{"formula": "Cu4Sn2Sr", "sg": "I4/mcm, No. 140", "xc": "r2SCAN", "cell volume per atom [Å³ per atom]": 18.5}
{"formula": "CaHMgP", "sg": "R-3m, No. 166", "case": "+1% biaxial strain in the (0001) plane", "xc": "r2SCAN", "cell volume per atom [Å³ per atom]": 18.8}
{"formula": "copper indium selenide", "sg": "Cmmm, No. 65", "case": "P2/m order with 67% unlike pairs", "xc": "PBEsol", "calculated bandgap energy [eV]": 0.00, "observed": "CuInSe2 (chalcopyrite, I-42d): band gap 1.04 eV (single crystal, 300 K, spectroscopic ellipsometry)"}
{"formula": "caesium diuranate", "sg": "C2/m, No. 12", "case": "+1.5% biaxial strain in the (001) plane", "xc": "B3PW91", "calculated bandgap energy [eV]": 3.75}